Computed values

Task: estimate the HSE result for C₁₄H₁₀CdO₆ (P2/c).
Answer: theoretical minimum direct band gap 3.95 eV and theoretical E_gap with SO coupling 3.94 eV

Task: estimate the HSE result for CaGe₂S₄ (Pnma).
Answer: theoretical minimum direct band gap 2.50 eV and theoretical E_gap with SO coupling 2.21 eV

Q: What does HSE give for Bi₂FeTiO₆ (Pm)?
A: The theoretical minimum direct band gap is 1.30 eV and the theoretical E_gap with SO coupling is 1.07 eV.

Task: estimate the r²SCAN result for descloizite (PbZnVO₄(OH)).
Answer: theoretical minimum direct band gap 3.14 eV and theoretical E_gap with SO coupling 3.06 eV

Q: What does HSE give for Co₂Ge₃Se₃ (R3̄)?
A: The theoretical minimum direct band gap is 1.28 eV and the theoretical E_gap with SO coupling is 1.14 eV.

Task: estimate the HSE result for Ba₃ScP₃ (Pnma).
Answer: theoretical minimum direct band gap 1.73 eV and theoretical E_gap with SO coupling 1.68 eV

Q: What does HSE give for Cs₂Ni₂PdS₄ (Fmmm)?
A: The theoretical minimum direct band gap is 2.55 eV and the theoretical E_gap with SO coupling is 2.28 eV.

Task: estimate the HSE result for RbMoO₃(IO₃) (Pna2₁).
Answer: theoretical minimum direct band gap 3.76 eV, theoretical E_gap with SO coupling 3.75 eV and theoretical smallest direct gap including spin–orbit coupling (SOC) 3.75 eV
In the lab, it shows a band gap of 3.1 eV (approximate).

Q: What does HSE give for Ag₃NbCl₂F₆ (C2/m)?
A: The theoretical minimum direct band gap is 3.56 eV and the theoretical E_gap with SO coupling is 3.42 eV.

Task: estimate the HSE result for KTlNiF₆ (P3̄1c).
Answer: theoretical minimum direct band gap 4.05 eV and theoretical E_gap with SO coupling 3.96 eV

Q: What does HSE give for Cs₃TlV₂O₈ (P3̄m1)?
A: The theoretical minimum direct band gap is 4.00 eV, the theoretical E_gap with SO coupling is 3.98 eV and the theoretical smallest direct gap including spin–orbit coupling (SOC) is 4.01 eV.

Q: What does HSE give for ZnMnO(AsO4) (Pnma)?
A: The theoretical minimum direct band gap is 2.78 eV.

Q: What does HSE give for Mg₄Co₅Te₃O₁₈ (C2/c)?
A: The theoretical minimum direct band gap is 3.17 eV and the theoretical E_gap with SO coupling is 3.17 eV.

Q: What does HSE give for Eu₄N₂BrCl (P6̄m2)?
A: The theoretical minimum direct band gap is 0.78 eV.

Q: What does HSE give for Rb2SnBr3Cl (Immm)?
A: The theoretical minimum direct band gap is 1.58 eV, the theoretical E_gap with SO coupling is 1.45 eV and the theoretical smallest direct gap including spin–orbit coupling (SOC) is 1.45 eV.

Task: estimate the HSE result for ZnSeBr (P2/m).
Answer: theoretical minimum direct band gap 2.64 eV and theoretical E_gap with SO coupling 2.52 eV

Task: estimate the HSE result for YHTe (P6̄m2).
Answer: theoretical minimum direct band gap 2.25 eV, theoretical E_gap with SO coupling 2.12 eV and theoretical smallest direct gap including spin–orbit coupling (SOC) 2.12 eV

Task: estimate the HSE result for K₃CrF₆ (Fm3̄m).
Answer: theoretical minimum direct band gap 6.06 eV

Q: What does HSE give for CuFeBr₄ (I4̄)?
A: The theoretical minimum direct band gap is 2.12 eV.

Q: What does HSE give for Ba₂ZrSnO₆ (Fm3̄m)?
A: The theoretical minimum direct band gap is 5.90 eV, the theoretical E_gap with SO coupling is 5.85 eV and the theoretical smallest direct gap including spin–orbit coupling (SOC) is 5.90 eV.
Measurements on BaZr0.5Sn0.5O3 (alloy, Pm-3m) find a band gap of 4.2 eV (UV-vis diffuse reflectance at room temperature).

Task: estimate the HSE result for Li₇TcO₆ (R3).
Answer: theoretical minimum direct band gap 1.36 eV

Task: estimate the HSE result for CdZnSeS (P3m1).
Answer: theoretical minimum direct band gap 1.66 eV, theoretical E_gap with SO coupling 1.52 eV and theoretical smallest direct gap including spin–orbit coupling (SOC) 1.52 eV
In the lab, Cd0.5Zn0.5S0.5Se0.5 (wurtzite, P63mc) shows a band gap of 2.45 eV (film, 300 K, optical transmission) and a band gap of 2.43 eV (film, 300 K, optical transmission).

Q: What does HSE give for K₂Dy(CO₃)(PO₄) (P2₁/m) (remark: 4f levels left out)?
A: The theoretical minimum direct band gap is 6.29 eV.

Q: What does HSE give for Rb₂NpSe₃ (C2/m)?
A: The theoretical minimum direct band gap is 2.26 eV.